r²SCAN predicts that ScPd4Zn5 (P4/mmm) has a N_3d(EF) of Sc in states/(eV·Sc atom) of 1.52, a N_4d(EF) of Pd in states/(eV·Pd atom) of 0.18 and a N_3d(EF) of Zn in states/(eV·Zn atom) of 0.009.
r2SCAN+rVV10 gives ZnMnGa4Se8 (C2) a Ga 4p PDOS per atom integrated over occupied states of 1.7, a Se 4p PDOS per atom integrated over occupied states of 4.6 and a centre of gravity of the occupied Se 4p states with respect to the top of the valence band of -2.42 eV.
r2SCAN+rVV10 gives Hg3PaTe2Cl6 (P21/c) a magnetization of 0.032 T.
r2SCAN+rVV10 shifted to the HSE06 gap predicts that KNa2PuCl6 (R3) has a static index of refraction (electronic only) of 1.59, an ε_inf of 2.53, an optical constant n at 589 nm of 1.61, a long-wavelength birefringence of 0.008, a Δn at 589 nm of 0.008 and an Abbe number (νd) of 55.
r²SCAN gives Y3Ni8Zn (R3m) a free-carrier plasma energy without interband screening of 2.79 eV, an unscreened plasma energy (minimum over polarisation directions) of 2.66 eV, a lowest plasmon excitation energy of 13.51 eV, a plasmonic quality factor −ε1/ε2 at 633 nm of 0.25, an αs (opaque sample) of 39 % and a visible transmittance T_vis at a film thickness of 10 nm of 25 %.
r²SCAN predicts that La3Mg3Ir2Pd (P-62m) has a Mg NQCC (absolute value) of 2.69 MHz, a highest zero-field quadrupole resonance frequency of the Mg nuclei of 0.715 MHz, an EFG tensor eigenvalue Vzz for Pd of 2.75 ×10²¹ V/m², an EFG asymmetry (Pd) of 0.00, a Pd NQCC (absolute value) of 43.9 MHz and a highest zero-field quadrupole resonance frequency of the Pd nuclei of 13.2 MHz.
r²SCAN predicts that Cu3Au8 (C2/m) has a DOS at EF with SOC of 0.30 per eV per atom.
r²SCAN predicts that alpha-Np (remark: metallic, and in good metals electrons carry most of the heat) has an electronic contribution to the thermal conductivity at room temperature (Wiedemann–Franz law) of 9.0 W m-1 K-1, a Pugh's ratio B/G of 1.45, a compressional wave velocity of 3.73 km/s, a shear sound velocity of 2.24 km/s, a vm of 2.48 km/s, a Debye temperature θD of 280 K and a theoretical minimum κL of 0.66 W m-1 K-1. In experiments on it, the longitudinal speed of sound is 3.34 km/s (polycrystal, 298 K, Ultrasonic pulse overlap), the transverse speed of sound is 2 km/s (polycrystal, 298 K, Ultrasonic pulse overlap) and the Debye temperature is 188 K (low-temperature value).
HSE gives FeCoAs (F-43m) a calculated band gap in one spin channel of 1.90 eV.
r2SCAN+rVV10 predicts that Hg2Ga2I7 (P1) has a (ρλ)_max (worst transport axis) of 622 ×10⁻¹⁶ Ω m².
r2SCAN + SOC predicts that K2Cd3Ge2S8 (C2) has a r2SCAN band gap with spin-orbit coupling of 2.28 eV.
r²SCAN gives SrZn3Al2 (P6/mmm) a N_4d(EF) of Sr in states/(eV·Sr atom) of 0.42, a N_3d(EF) of Zn in states/(eV·Zn atom) of 0.011 and a N_3p(EF) of Al in states/(eV·Al atom) of 0.26.
r2SCAN+rVV10 gives LiPdH2F8 (P-1) a Pd 4d PDOS per atom integrated over occupied states of 7.3, a centre of gravity of the occupied Pd 4d states with respect to the top of the valence band of -4.32 eV, a H 1s PDOS per atom integrated over occupied states of 0.3, a centre of gravity of the occupied H 1s states with respect to the top of the valence band of -5.82 eV, a F 2p PDOS per atom integrated over occupied states of 5.5 and a centre of gravity of the occupied F 2p states with respect to the top of the valence band of -2.41 eV.
r²SCAN predicts that Ca2MnFeO5 (Pnma) has an average spin moment per Mn atom including induced moments of 3.76 μB and an average spin moment per Fe atom including induced moments of 4.71 μB.
r²SCAN gives ScIn2Al (P4/mmm) a CIELAB lightness L* of 87, an a* value of -2, a yellowness (b*) of 5 and a C*ab of 6.
r2SCAN+U+rVV10 gives Cs2MnBr4Cl2 (I4/mmm) a mn* parallel to the (001) plane of 1.5 m_0 and a conduction-band effective mass along c of 1.3 m_0.
r2SCAN+rVV10 gives Eu2SiTe2S2 (P21/m) a calculated band gap including spin-orbit coupling of 0.00 eV.
r2SCAN+rVV10 gives RbCdAuS2 (Pcca) an elastic tensor component C11 of 41.6 GPa, an elastic tensor component C12 of 24.1 GPa, an elastic tensor component C13 of 16.3 GPa, an elastic tensor component C22 of 37.3 GPa, an elastic tensor component C23 of 23.8 GPa and an elastic tensor component C33 of 27.4 GPa.
r2SCAN+rVV10 gives SnP2S6 (R3) a bulk modulus B0 of 25 GPa.
r²SCAN predicts that CaAu4Si2 (Cmmm) has a bulk modulus B0 of 104 GPa.
r²SCAN gives Sr4CaAu2O8 (I4/mmm) a Ca NQCC (absolute value) of 0.641 MHz, a highest zero-field quadrupole resonance frequency of the Ca nuclei of 0.137 MHz, an EFG tensor eigenvalue Vzz for O of 14.5 ×10²¹ V/m², an EFG asymmetry (O) of 0.13, an O NQCC (absolute value) of 8.98 MHz and a highest zero-field quadrupole resonance frequency of the O nuclei of 2.68 MHz.
r²SCAN predicts that Sc4ZnSnO (Cmcm) has an EFG tensor eigenvalue Vzz for Zn of -0.25 ×10²¹ V/m², an EFG asymmetry (Zn) of 0.08, a Zn NQCC (absolute value) of 0.727 MHz, a highest zero-field quadrupole resonance frequency of the Zn nuclei of 0.218 MHz, an EFG tensor eigenvalue Vzz for Sn of -4.25 ×10²¹ V/m² and an EFG asymmetry (Sn) of 0.04.
r²SCAN gives Y2WMoSi2C (Cm) a calculated band gap including spin-orbit coupling of 0.00 eV.
r2SCAN shifted to the HSE06 gap gives BaSr2Hf2O7 (I4/mmm) a static index of refraction (electronic only) of 1.94, an ε_inf of 3.76, an optical constant n at 589 nm of 1.97, a long-wavelength birefringence of 0.022, a Δn at 589 nm of 0.023 and an Abbe number (νd) of 42.
r²SCAN predicts that Tm2OS2 (P21/c) has a ⟨q_Bader⟩(Tm) of 2.06 e, a ⟨q_Bader⟩(O) of -1.42 e and a ⟨q_Bader⟩(S) of -1.35 e.
HSE gives Ga2CrCl8 (C2/m) a calculated minimum direct band gap of 3.54 eV.
r2SCAN+rVV10 shifted to the HSE06 gap gives GaAlTe2 (P-6m2) a static index of refraction (electronic only) of 2.85, an ε_inf of 8.12, an optical constant n at 589 nm of 3.19, a long-wavelength birefringence of 0.149, a Δn at 589 nm of 0.136 and a direct absorption edge (α = 1 μm⁻¹) of 2.42 eV.
r2SCAN+rVV10 predicts that Cs4CaSn3Cl12 (Im-3m) has a m*_DOS (electrons) of 1.4 m_0, a conduction-band effective DOS at room temperature of 4.3e+19 cm⁻³, an energy distance from the lowest conduction band to the next of 0.00 eV, a mh of 0.26 m_0, a hole density-of-states effective mass of 0.25 m_0 and an effective valence band density of states (300 K) of 3.1e+18 cm⁻³.
r²SCAN predicts that BaZn2Ga6 (P4/mmm) has a ⟨V_Bader⟩(Ba) of 27.0 Å3, a ⟨V_Bader⟩(Zn) of 19.3 Å3 and a ⟨V_Bader⟩(Ga) of 19.3 Å3.
r²SCAN gives Ba2SrRhO6 (Fm-3m) an EFG tensor eigenvalue Vzz for Ba of 0.39 ×10²¹ V/m², an EFG asymmetry (Ba) of 0.00, a Ba NQCC (absolute value) of 2.23 MHz, a highest zero-field quadrupole resonance frequency of the Ba nuclei of 1.11 MHz, an EFG tensor eigenvalue Vzz for Sr of 0.01 ×10²¹ V/m² and an EFG asymmetry (Sr) of 0.00.
HSE predicts that K2AgZnBr5 (Cmc21) has a calculated minimum direct band gap of 3.39 eV and a calculated band gap including spin-orbit coupling of 3.37 eV.
r²SCAN predicts that Sc3Pd4Ge4 (Immm) has an ε1 at 633 nm of 6.3 and a dielectric loss factor ε″ at 633 nm wavelength of 21.